Calculated properties

crystal & space group & case & lab value & method & result \\
\hline
NaI & #225 & neutral vacant iodine site (VI), supercell size: 32 atoms & - & DFT-PBEsol & avg. 1NN radial relaxation around the defect (+ outward, − inward) -0.071 Å; maximum host-atom displacement 0.071 Å \\
SnSTe & P3m1 & sheet, 5 layers & - & r2SCAN+D3(BJ) & cleaving energy 0.33 J m⁻² \\
galena (PbS) & #225 & - & volume = 25.98 Å³/atom (200 K, diffraction) & DFT-PBE & volume 27.0 A^3/atom \\
(112̄0) ScTaC₂ surface & #166 & 9.5 Å thick film & - & DFT-PBEsol & electronic density of states near the Fermi level (within about 0.2 eV) 0.293 states/eV per atom \\
Mo₃Se₄ & #166 & 2D sheet, 2 ML & - & DFT (LDA) & E_vac − EF 4.98 eV \\
ordered Cd₀.₅Zn₀.₅Cl₂ & #12 & 2D sheet, 2 ML & - & DFT (LDA) & ionization potential 8.09 eV \\
Hf₂ZrNbN₄ & #65 & neutral vacant nitrogen site (VN) (next to 4 Hf, 1 Nb and 1 Zr), supercell size: 32 atoms & - & DFT (r2SCAN) & electronic density of states near the Fermi level (within about 0.4 eV) 0.330 states/eV per atom \\
TiMo₃C₂Si₂ & #156 & - & - & DFT (LDA) & electronic density of states near the Fermi level (within about 0.4 eV) 0.543 states/eV per atom \\